Calculated properties

According to PBE, AsCoP<sub>2</sub>W<sub>2</sub> in C2/m has a largest single-site spin moment (m<sub>max</sub>) of 0.000 μB. At the PET-MAD-S 1.6 (machine-learned potential) level, In2GaAlN4 in Cm (remark: without LO-TO splitting) shows a highest-frequency Γ mode without LO–TO splitting of 710 1/cm. According to PW91, Ga5P2As2Sb in I-4m2 has an effective mass of electrons of 0.05 m_e. At the SevenNet-l3i5 (machine-learned potential) level, CNbTi in P3m1 shows a lowest zone-centre optic mode frequency (negative when imaginary) of 196.7 1/cm. According to PET-OMat-S+D3(BJ) (machine-learned potential), monoclinic InSe has a compression modulus of 26 GPa. As measured, InSe (C2/m) has a bulk modulus of 44 GPa (equation-of-state fit). According to r²SCAN+D3(BJ), WMo3S6Te2 in Imm2 (+3% biaxial strain in the (010) plane) has an a-axis lattice constant of 3.348 Å, a b of 26.08 Å, a c of 5.765 Å, a D<sub>calc</sub> of 6.065 g/cm3, a mean nearest-neighbour distance of 2.473 Å and a minimum first-shell distance around Te of 2.712 Å. At the PBE+D4 level, Te-I shows a volume per atom of 32.6 Å3/atom. As measured, it has a volume of 33.99 Å³/atom (diffraction). According to SevenNet-0 (machine-learned potential), Ba<sub>2</sub>Hf<sub>3</sub>O<sub>9</sub>Pb in P4/mmm has a Hill-averaged shear modulus G<sub>H</sub> of 90.66 GPa, a VRH Young's modulus of 229.7 GPa, a stiffness matrix element C11 of 306.9 GPa, a stiffness matrix element C12 of 94.63 GPa, a stiffness matrix element C13 of 91.77 GPa and a stiffness matrix element C33 of 306.7 GPa. At the PW91 level, PbSeSnTe in R3m shows a theoretical E<sub>g</sub>^dir of 0.253 eV. According to r²SCANh, In4S3Se3 in R32 (-1.2% biaxial strain in the (10-10) plane) has a theoretical E<sub>g</sub>^dir of 0.578 eV. At the PBEsol level, CuLuSn in P6<sub>3</sub>mc (+0.8% biaxial strain in the (10-10) plane) shows a volume per atom of 20.1 Å3/atom. According to PBEsol, Ge<sub>3</sub>Si in R3m (-0.75% biaxial strain in the (0001) plane) (remark: without LO-TO splitting) has a highest-frequency Γ mode without LO–TO splitting of 398 1/cm. According to PBE+D3, BiSb<sub>7</sub>Te<sub>12</sub> in R3m (-1% biaxial strain in the (0001) plane) has a theoretical energy band gap of 0.00 eV. According to r²SCAN+D3(BJ), Se<sub>4</sub>SnZr in P-3m1 (+2% biaxial strain in the (0001) plane) has a lattice strain Δd/d<sub>0</sub> of the (0001) planes of -1.247 %. According to PBEsol, AsO<sub>4</sub>Ta in Cmmm (at 1.5 GPa) has an effective mass of electrons of 0.30 m_e. At the GFN1-xTB (tight binding) level, lonsdaleite Ge (remark: without LO-TO splitting) shows a highest-frequency Γ mode without LO–TO splitting of 230 1/cm. In the lab, it shows a highest zone-centre phonon of 299 cm⁻¹ (4-layer polytype, powder, Raman). At the MACE-MPA-0 (machine-learned potential) level, AlGa<sub>2</sub>GdO<sub>6</sub> in R3 (-0.75% uniaxial strain along [0001]) shows a volume per atom of 10.6 Å3/atom. At the SevenNet-l3i5 (machine-learned potential) level, paraelectric LiO<sub>3</sub>Ta (-0.75% uniaxial strain along [1-100]) (remark: without LO-TO splitting) shows a highest-frequency Γ mode without LO–TO splitting of 888 1/cm. According to PBE, CdZnTe2 in P-4m2 (remark: without LO-TO splitting) has a highest-frequency Γ mode without LO–TO splitting of 159 1/cm. At the PBE level, Cd<sub>2</sub>SeTe in R-3m shows a volume per atom of 26.3 Å3/atom. According to vdW-DF2, O<sub>6</sub>Si<sub>2</sub>Sn in C222 (on the lattice of Si2GeO6) has a theoretical energy band gap of 3.33 eV. According to r²SCAN+rVV10, Ga4Te3Se in P-6m2 (remark: doubtful: it includes the strain energy of another functional's geometry) has a relative energy E<sub>rel</sub> (reference: P3m1 ordering) of -0.177 meV per atom. At the PET-OMat-S (machine-learned potential) level, Be<sub>12</sub>Co in I4/mmm shows a compression modulus of 122 GPa. At the PBEsol level, GeSb<sub>2</sub>Se<sub>4</sub> in R-3m (+1.12% shear strain between [11-20] and [0001]) (remark: doubtful) shows a density of states within about 0.2 eV of the Fermi energy of 0.342 states/eV per atom. According to PBE, zinc-blende GaN (on the lattice of AlN) has a theoretical energy band gap of 2.30 eV. In the lab, unstrained GaN (zincblende, F-43m) shows a band gap of 3.24 eV (300 K, direct). At the PET-MAD-S 1.6 (machine-learned potential) level, AlGaSb<sub>2</sub> in P3m1 shows a volume per atom of 29.2 Å3/atom. According to PBE+D3(BJ), S<sub>4</sub>TaZr in P-6m2 has a volume per atom of 20.1 Å3/atom. According to WC, MgCdTe2 in P3m1 has a theoretical energy band gap of 1.12 eV. According to rev-vdW-DF2, h-BN in P6<sub>3</sub>/mmc (-3% uniaxial strain along [1-100]) has a volume per atom of 8.7 Å3/atom. In experiments on unstrained BN (P63/mmc), the volume is 9.04 Å³/atom (diffraction). At the PBEsol+D3(BJ) level, AlPN2 in P-6m2 shows a density of states within about 0.2 eV of the Fermi energy of 0.381 states/eV per atom. According to PET-MAD-S 1.6 (machine-learned potential), SnGeSe2 in P4/mmm has a formation energy of -0.25 eV atom⁻¹. According to PET-MAD-S 1.6 (machine-learned potential), Al<sub>3</sub>GaP<sub>4</sub> in Cm has a volume per atom of 20.5 Å3/atom.